Calculated properties

We ran HSE on the (11-20) surface of NaCuCl2 (P3m1) (6.1 Å film) and found that its calculated band gap Eg is 3.8 eV.
When a Pb(Ga) center in GaP (site fraction 1/16) is calculated with GGA-PBEsol (remark: doubtful), the total spin moment per cell is 0.000 μ_B and the highest spin moment of any atom is 0.000 μ_B.
When Ti2CN (Pmmn) is calculated with optB88-vdW, the density of states N(E) averaged over approximately EF ± 0.4 eV is 0.306 states/eV per atom.
We ran HSE on WMoO6 (P4mm) and found that its calculated maximum gap around the Fermi energy is 1.234 eV and its calculated electronic gap between occupied and empty levels is 1.234 eV.
We ran GGA-PBEsol on rock-salt ScN (Fm-3m) and found that its average volume per atom is 11 Å³ per atom. Experimentally, it has a volume of 10.94 Å³/atom (diffraction).
When TiHfCN (R3m) is calculated with optB88-vdW, the density of states N(E) averaged over approximately EF ± 0.4 eV is 0.294 states/eV per atom.
When a Bi(Se) center in CaY2Te2Se2 (P2/m) (site fraction 1/8) is calculated with GGA-PBEsol, the length of lattice vector a is 7.156 Å, the unit cell dimension b is 4.281 Å, the c-axis length is 7.314 Å, the ⟨d⟩ from the doped site to its 4 NNs is 3.073 Å and the relative change in volume per atom is 1.875 %.
When a (0001)-oriented surface of D019 Ni3Sn (film thickness 8.4 Å) is calculated with DFT-LDA, the work function Φ is 5.1 eV.
We ran r²SCAN on a (010)-oriented surface of HfVSi4 (Amm2) (film thickness 7.1 Å) and found that its γ_surf is 1.7 J/m2.
When a (100)-oriented surface of Ta5VC6 (C2/m) (film thickness 13.2 Å) is calculated with r²SCAN, the density of states N(E) averaged over approximately EF ± 0.2 eV is 0.289 states/eV per atom.
When a (11-20)-oriented surface of TaPbSe2 (P-6m2) (film thickness 6.8 Å) is calculated with DFT-LDA, the γ_surf is 1.1 J/m2.
We ran r²SCAN on ThNi (Pnma) and found that its E_form is -0.4 eV atom⁻¹.
When AlN is calculated with HSE06@PBE, the calculated min. direct gap is 5.539 eV. In the lab, it shows a band gap of 6.2 eV (2H, direct).
We ran r²SCAN on the (100) surface of Ru3Pt (Imm2) (5.4 Å film) (remark: doubtful: it includes the strain energy of another functional's geometry) and found that its γ_surf is 3.0 J/m2.
When Bi2TeSe (R-3m) is calculated with PET-OMat-S (machine-learned potential), the bulk modulus B is 47 GPa.
When hcp Rh is calculated with MACE-MPA-0 (machine-learned potential), the average volume per atom is 14 Å³ per atom. When Rh (Fm-3m) is measured, the volume is 13.75 Å³/atom (diffraction).
When a (100)-oriented surface of GdCuAs2 (P4/nmm) (film thickness 3.9 Å) is calculated with GGA-PBE, the work function Φ is 4.3 eV.
We ran r²SCAN on a V(Ga)⁰ center in a sheet of NiGa2S4 (supercell size: 28 atoms) (remark: doubtful) and found that its work function Φ is 6.6 eV.
We ran HSE on a V(Ge)⁰ center (site 1 of 5) in Ge5SnN8 (Pm) (supercell size: 28 atoms) (remark: doubtful) and found that its calculated maximum gap around the Fermi energy is 0.651 eV.
When Sn3GeF8 (C2) is calculated with GGA-PBEsol, the hole effective mass mh* harmonically averaged over directions is 1.832 m_e and the SnF2–GeF2 mixing energy (P41212 endmembers as reference) is -1.452 meV/atom.
When rhombohedral LaAlO3 is calculated with r²SCAN, the average volume per atom is 11 Å³ per atom. When LaAlO3 (R-3c) is measured, the volume is 10.85 Å³/atom (diffraction).
When a (001)-oriented surface of rock-salt PbSe (film thickness 6.1 Å) is calculated with GGA-PBEsol, the calculated band gap Eg is 1.1 eV. Experiment gives bulk PbSe (cubic, Fm-3m) a band gap of 0.27 eV (300 K).
When BiInSe3 (P21/m) is calculated with PBE+D3(BJ), the CBM effective mass is 0.18 m_e.
We ran GGA-PBEsol on a H(O) center (site 3 of 4) in LiTi2O4 (Imm2) (site fraction 1/20) and found that its energy of substitution is 5.0 eV.
We ran GGA-PBEsol on a (110)-oriented surface of BNbO4 (I41/amd) (film thickness 6.6 Å) and found that its valence band maximum below the vacuum level is 7.9 eV.
When a (110)-oriented surface of B2 ScCd (Pm-3m) (film thickness 12.3 Å) is calculated with GGA-PBEsol, the density of states N(E) averaged over approximately EF ± 0.2 eV is 1.226 states/eV per atom.
When rhombohedral Al4C3 is calculated with GGA-PBE, the length of lattice vector a is 3.354 Å, the c-axis length is 25.13 Å, the density is 2.928 g/cm³, the nearest-neighbor distance averaged over all atoms is 1.975 Å and the shortest interatomic distance d_min is 1.928 Å. In the lab, Al4C3 (R-3m) shows a = 3.33, c = 24.94 Å (D71) and a density of 2.95 g/cm³ (hexagonal, 298 K).
We ran PET-MAD-S 1.6 (machine-learned potential) on a (010)-oriented surface of TaNbP2 (Imm2) (film thickness 10.0 Å) and found that its γ_surf is 2.8 J/m2.
When MoSeS (Pm) is calculated with GGA-PBE (remark: doubtful: it includes the strain energy of another functional's geometry), the MoS2–MoSe2 mixing energy (R3m endmembers as reference) is -2.382 meV/atom.
When a (10-10)-oriented surface of NaLaTe2 (R-3m) (film thickness 7.9 Å) is calculated with HSE06@PBE, the valence band maximum below the vacuum level is 5.6 eV.
We ran GGA-PBE on the (010) surface of Ta2VCN2 (Amm2) (13.6 Å film) and found that its work function Φ is 4.3 eV.
We ran GGA-PBE on Al substituting for Ge in CaGaGe (P63/mmc) (1 in 12) and found that its density of states N(E) averaged over approximately EF ± 0.4 eV is 0.201 states/eV per atom.